Calculated properties

At the PBEsol level, orthorhombic CoP shows a D(E) averaged from about 0.2 eV below to about 0.2 eV above EF of 0.510 states/eV per atom.
At the r²SCAN level, MnSnO3 (R-3) (keeping the MgSnO3 lattice) shows a lowest zone-center optical phonon frequency (negative if imaginary) of 147.4 cm-1.
According to HSE06, MgZnSe2 (P-4m2) has a mean atomic volume of 24.7 Å^3/atom.
According to LDA, Mg2Ga3AlO8 (R3m) (remark: doubtful: it includes the strain energy of another functional's geometry) has an E_form of -2.54 eV/atom.
According to PBEsol, AlGaSe3 (Cc) (remark: doubtful) has a conduction-band effective mass of 0.23 mₑ.
According to PBEsol, CdTa2O6 (Imm2) has a mean atomic volume of 12.8 Å^3/atom.
At the HSE06 level, In4PN2Sb (Pm) shows a calculated bandgap of 0.00 eV.
According to PBEsol, ScAl4Sb2P3 (P1) has a Sb–neighbour distance averaged over the 4 closest atoms of 2.690 Å.
As measured, unstrained NiMoO4 (C2/m) has an ordered moment of 1.45 μB (for Ni, 1.5 K, neutron powder diffraction). At the r²SCAN+rVV10 level, wolframite-type NiMoO4 (-1% isotropic strain within the (001) plane) (remark: not the ground state) shows a largest local magnetic moment (spin contribution) of 1.632 μB, a strain-induced change in total energy of 1.931 meV atom⁻¹ and a mean biaxial stress (tension positive) of -3.000 GPa.
At the r²SCAN level, SrMg (Pm-3m) shows a mean atomic volume of 37.0 Å^3/atom.
At the r²SCAN level, MgCu2SiO3Se (Cm) shows a calculated minimum direct band gap of 0.711 eV.
At the MACE-MPA-0 (machine-learned potential) level, TaWN (P31m) shows an incompressibility of 267 GPa.
According to PET-OMat-S (machine-learned potential), C5Ge4Si3 (P3m1) has an E_form of 0.59 eV/atom.
At the PBEsol level, Al2PAs (C2/m) shows a calculated minimum direct band gap of 0.413 eV.
Experimentally, YTaN2O (alloy, Pnma) has a band gap of 2.1 eV (diffuse reflectance). At the vdW-DF3-opt2 level, YTaN2O (Pmc21) shows a calculated minimum direct band gap of 1.845 eV.
At the GAM level, Sc2InY3N6 (P-3m1) shows an E_form of -0.83 eV/atom.